Q: What does optPBE-vdW give for a Hg_{In} center in ZnIn2 (space group Fm-3m) (1 out of 16) (remark: doubtful)?
A: The density of states within about 0.4 eV of the Fermi energy is 0.352 states/eV per atom.

Task: estimate the TASK result for HgAl2Po4 (space group I-4).
Answer: calculated largest spacing between adjacent energy levels near the Fermi level 1.146 eV and calculated ε(lowest unoccupied) − ε(highest occupied) 1.146 eV

Task: estimate the DFT-PBEsol result for CsNdS2 (space group R-3m).
Answer: V/N 29.7 Å³/atom

Q: What does SG4 give for Ba5SrTa2N6 (space group Amm2) (remark: doubtful)?
A: The mh* (harmonic average over directions) is 1.492 m_0.

Q: What does hybrid DFT (HSE06) give for the (010) face of Ag2Te2Se (space group C2/m) (8.2 Å thick)?
A: The work function is 5.25 eV.

Task: estimate the r2SCAN+SOC result for a Ga_{Zn} center in Ca2MgZnBi4 (space group C2) (1 out of 4) (remark: doubtful: it includes the strain energy of another functional's geometry).
Answer: substitution energy E_sub 0.60 eV

Task: estimate the DFT (LDA) result for a nanosheet of orthorhombic silicon diarsenide (thickness 1 layer).
Answer: VBM depth below vacuum 5.33 eV

Q: What does hybrid DFT (HSE06) give for Cd3Hg2Se2Te3 (space group Cm)?
A: The calculated minimum direct energy gap is 0.678 eV.

Task: estimate the r2SCAN+D4 result for a nanosheet of copper sulphate (space group P21/m) (3-layer) (remark: not the ground state).
Answer: total magnetic moment per atom 0.17 μ_B/atom

Task: estimate the DFT (r2SCAN) result for K2W2O7 (space group P21/c).
Answer: V/N 14.6 Å³/atom
Measurements on it find a volume of 14.36 Å³/atom (diffraction).

Q: What does DFT-PBEsol give for a Ru_{Sc} center (site 2 of 3) in monoclinic scandium(III) oxide (1 out of 12)?
A: The substitution energy E_sub is 8.43 eV.

Q: What does r2SCAN+rVV10 give for a Co_{Sn} center in Ni3Sn (space group P63/mmc) (1 out of 6)?
A: The substitution energy E_sub is 1.39 eV.

Task: estimate the r2SCAN+D3(BJ) result for a neutral Li interstitial in Hf4S3Se4Te (space group Pm) (24-atom cell).
Answer: max. displacement of host atoms 0.116 Å

Task: estimate the DFT (r2SCAN) result for the (100) face of InAl8 (space group I4/mmm) (13.2 Å thick) (remark: doubtful: it includes the strain energy of another functional's geometry).
Answer: surface energy per unit area 0.91 J/m^2

Q: What does SevenNet-0+D3(BJ) (machine-learned potential) give for a Mg_{In} center (next to 4 Sb) in InAlPSb (space group R3m) (1 out of 8)?
A: The substitution energy E_sub is -0.66 eV.

Q: What does PET-OMAD-S (machine-learned potential) give for a neutral V_{Sn} center (site 1 of 2) in CaSn2Bi2 (space group Cmcm) (30 atoms per supercell, pure elements as reference) (remark: doubtful: it relaxed to a cell whose proportions differ from the given one's by over 8%)?
A: The ΔEf is 0.60 eV.

Q: What does HSE12s give for a neutral V_{Ta} center (site 5 of 8) in Ta11Mo5 (space group Pm) (supercell of 32 atoms)?
A: The density of states within about 0.4 eV of the Fermi energy is 0.825 states/eV per atom.

Q: What does DFT (r2SCAN) give for MgCd2STe2 (space group Immm)?
A: The V/N is 25.0 Å³/atom.

Task: estimate the DFT-PBEsol result for the (010) surface of Nb5Te (space group Cmmm) (20.6 Å film).
Answer: surface energy per unit area 2.94 J/m^2

Task: estimate the DFT-PBEsol result for a neutral V_{Ti} center in ordered Hf0.75Ti0.25N (space group Cmmm) (32 atoms per supercell, pure elements as reference) (remark: doubtful).
Answer: ΔEf 2.39 eV

Q: What does HISS give for the (010) surface of CsKC2 (space group Pnma) (5.9 Å film)?
A: The calculated band gap is 3.56 eV.

Q: What does hybrid DFT (HSE06) give for the (110) face of HfPt2Au (space group P4/mmm) (9.7 Å thick)?
A: The calculated band gap is 0.00 eV.

Task: estimate the hybrid DFT (HSE06) result for a neutral C_{i} center in Hf6CN (space group P-31c) (supercell of 32 atoms).
Answer: density of states within about 0.4 eV of the Fermi energy 0.501 states/eV per atom

Task: estimate the OFR2 result for a Cu_{Ag} center in Mg13Ag2 (space group P-1) (1 out of 6).
Answer: density of states within about 0.4 eV of the Fermi energy 0.358 states/eV per atom

Task: estimate the DFT (r2SCAN) result for a neutral V_{Hf} center in SrHfZr2N4 (space group R3m) (supercell of 32 atoms).
Answer: density of states within about 0.4 eV of the Fermi energy 0.177 states/eV per atom

Task: estimate the r2SCAN+D3(BJ)-ATM result for Zn substituting for Al in CaAl2B2O7 (space group R32) (1 in 8).
Answer: net spin magnetisation per cell 1 μB and maximum site-projected spin moment 0.382 μB

Q: What does r2SCAN+rVV10 give for a nanosheet of La2SeF2Cl2 (space group R-3m) (2-layer)?
A: The mh* (harmonic average over directions) is 0.638 m_0.

Task: estimate the BEEF-vdW result for a neutral Mn_{i} center in Mn2SnS6 (space group C2/m) (supercell of 27 atoms).
Answer: net spin magnetisation per cell 21 μB and maximum site-projected spin moment 4.068 μB

Q: What does DFT (r2SCAN) give for the (110) face of Sc2MoMn (space group P4mm) (6.4 Å thick)?
A: The surface energy per unit area is 1.58 J/m^2.

Q: What does DFT (r2SCAN) give for a neutral C_{i} center in HfRh2Zn (space group P4/mmm) (supercell of 32 atoms)?
A: The density of states within about 0.4 eV of the Fermi energy is 0.270 states/eV per atom.

Task: estimate the hybrid DFT (HSE06) result for magnesium indium selenide (space group P-42m).
Answer: calculated largest spacing between adjacent energy levels near the Fermi level 2.044 eV and calculated ε(lowest unoccupied) − ε(highest occupied) 2.044 eV

Task: estimate the DFT (LDA) result for SrCrNiP2 (space group I-4m2).
Answer: density of states within about 0.4 eV of the Fermi energy 0.648 states/eV per atom